Computed values

crystal & space group & system & method & remark & result & experiment \\
\hline
thortveitite-type In2Ge2O7 & C2/m, No. 12 & Re_Ge defect, substituted fraction x = 1/8 & HSE06 & doubtful: the moment doesn't fit the electron count, so bands are partly filled on this k-mesh & calculated widest gap near the Fermi level 2.890 eV; calculated gap between filled and empty levels 0.000 eV; net spin moment of the cell 1.5 μB; largest spin moment on one atom 0.771 μB & undoped In2Ge2O7 (C2/m): band gap 4.43 eV \\
monoclinic Hf2Au8Zn & C2/m, No. 12 & neutral Au_Hf defect, 33 atoms per supercell & r²SCAN & - & mean outward shift of the defect site's first shell of neighbours -0.004 Å; largest shift of a host atom 0.471 Å & - \\
tetragonal CaCo2P2 & P4/nmm, No. 129 & (100) surface, film 7.7 angstroms in thickness & HISS & doubtful: it includes the strain energy of another functional's geometry & surface energy 1.31 J/m2 & - \\
tetradymite-type Bi2Te2Se & R-3m & Si substituting for Bi, 1 in 14 & r²SCAN+D3(BJ) & - & substitution energy 1.54 eV & - \\
orthorhombic InGeI3 & Cmcm, No. 63 & (110) surface, film 16.5 angstroms in thickness & r²SCAN & doubtful: the cells may differ in a second way, such as a distortion that only some of them made, so their differences needn't come from the stated change & electron affinity 3.74 eV & - \\
monoclinic ordered VSnS2.5Se1.5 & Pm, No. 6 & As_Se defect (site 2 of 3), substituted fraction x = 1/6 & vdW-DF2 & doubtful: the cells may differ in a second way, such as a distortion that only some of them made, so their differences needn't come from the stated change & density of states within about 0.4 eV of the Fermi level 0.472 states/eV per atom; spin polarisation near the Fermi level 50.51 % & - \\
tetragonal La4Cu2O & I4/mmm, No. 139 & (100) surface, film 4.9 angstroms in thickness & r²SCAN & - & density of states within about 0.2 eV of the Fermi level 1.170 states/eV per atom & - \\
CaI2 & - & Se_I defect in a sheet, substituted fraction x = 1/24 & r²SCAN & - & electron affinity 5.89 eV & - \\
BaScAuTe3 & Cmcm & - & GGA-PBEsol & - & elastic Debye temperature 179.5 K & - \\
tetragonal La2Cu3PtGe4 & P-4m2, No. 115 & neutral Ge_Cu defect (4-fold site), 30-site supercell, all Δμ = 0 relative to the elemental phases & PET-MAD-S 1.6 (machine-learned potential) & - & formation energy 0.45 eV & - \\
rhombohedral NiCu2Al2 & R3m, No. 160 & Sn_Al defect (next to 6 Al and 6 Cu), substituted fraction x = 1/14 & r²SCAN-L & - & density of states within about 0.4 eV of the Fermi level 0.483 states/eV per atom & - \\
MnNiF6 & R-3 & (11-20) surface, 12.4 Å film & LDA+U & - & largest spin moment on one atom 3.295 μB & - \\
monoclinic Sr2Cu2HfSe5 & C2/m, No. 12 & (010) surface, film 4.0 angstroms in thickness & HISS+SOC & - & electron affinity 2.87 eV & - \\
tetragonal Ti2Ag & I4/mmm, No. 139 & (100) surface, film 7.3 angstroms in thickness & HSE06 & - & calculated band gap 0.00 eV & - \\
tetragonal LaPtGa3 & I4mm, No. 107 & (100) surface, film 8.7 angstroms in thickness & r²SCAN & - & work function 3.99 eV & - \\
orthorhombic Sr4Mg3 & Cmmm, No. 65 & Zn_Mg defect, substituted fraction x = 1/12 & PET-MAD-S 1.6 (machine-learned potential) & - & substitution energy 0.28 eV & - \\
tetragonal CaCu2P2 & P4/nmm, No. 129 & neutral Ca_Cu defect (5-fold site), 30 atoms per supercell & rVV10 & - & density of states within about 0.4 eV of the Fermi level 0.254 states/eV per atom & - \\
TaW5 & C2/m & (100) surface, 19.0 Å film & HSE06 & doubtful: it includes the strain energy of another functional's geometry & surface energy 4.52 J/m2 & - \\
MgRuGa2 & P21/c & (010) surface, 11.1 Å film & BEEF-vdW & - & density of states within about 0.2 eV of the Fermi level 0.555 states/eV per atom & - \\
2H-WTe2 & P63/mmc, No. 194 & - & r²SCAN & - & calculated band gap 0.98 eV & WTe2 (1T' monolayer, Pmn21): band gap 0.06 eV (monolayer, film, doped, ARPES) \\
ZrSeTe & P63mc & sheet, 3 layers & mBEEF & - & ionization energy 5.21 eV & - \\
hexagonal MgNi & P63/mmc, No. 194 & neutral Va_Ni defect, 36 atoms per supercell & HISS & - & density of states within about 0.4 eV of the Fermi level 0.399 states/eV per atom & - \\
monoclinic ZrMoWO8 & Cm, No. 8 & - & OFR2 & doubtful: it relaxed to a cell whose proportions differ from the given one's by over 8% & hole mass (harmonic mean over directions) 1.919 m_e; median energy of the optical transitions 6.426 eV & - \\
ZnAl5 & P2/m & - & LDA & - & volume 15.6 Å³/atom & - \\
TaCo2Al & Fm-3m & Cu substituting for Al, 1 in 8 & HSE06 & - & substitution energy 2.81 eV & - \\
hexagonal Ni3GaTe2 & P63/mmc, No. 194 & 2D form, thickness of 4 layers & r²SCAN+D3(BJ) & - & density of states within about 0.2 eV of the Fermi level 0.592 states/eV per atom & - \\
trigonal Fe5Si & P-3m1, No. 164 & - & MACE-MPA-0 (machine-learned potential) & - & bulk modulus 191 GPa & - \\
tetragonal Pt4Ni & I4/m, No. 87 & (110) surface, film 8.6 angstroms in thickness & r²SCAN & - & surface energy 2.27 J/m2 & - \\
tetragonal Mg2Rh3In & P4/mmm, No. 123 & - & PET-MAD-S 1.6 (machine-learned potential) & - & lowest optical phonon at the zone centre (negative if imaginary) 97.77 cm⁻¹ & - \\
ErCu2In & Fm-3m & - & GAM & - & density of states within about 0.4 eV of the Fermi level 2.626 states/eV per atom; spin polarisation near the Fermi level -82.73 %; largest spin moment on one atom 2.349 μB & - \\
monoclinic In2Ga4Te5Se & Cm, No. 8 & - & r²SCAN+D3(BJ) & - & mean spacing of the layers 7.593 Å & - \\
monoclinic ordered NbAs0.25P0.75 & Pc, No. 7 & neutral P_As defect, 32 atoms per supercell & GGA-PBEsol & doubtful & calculated gap between filled and empty levels 0.033 eV & - \\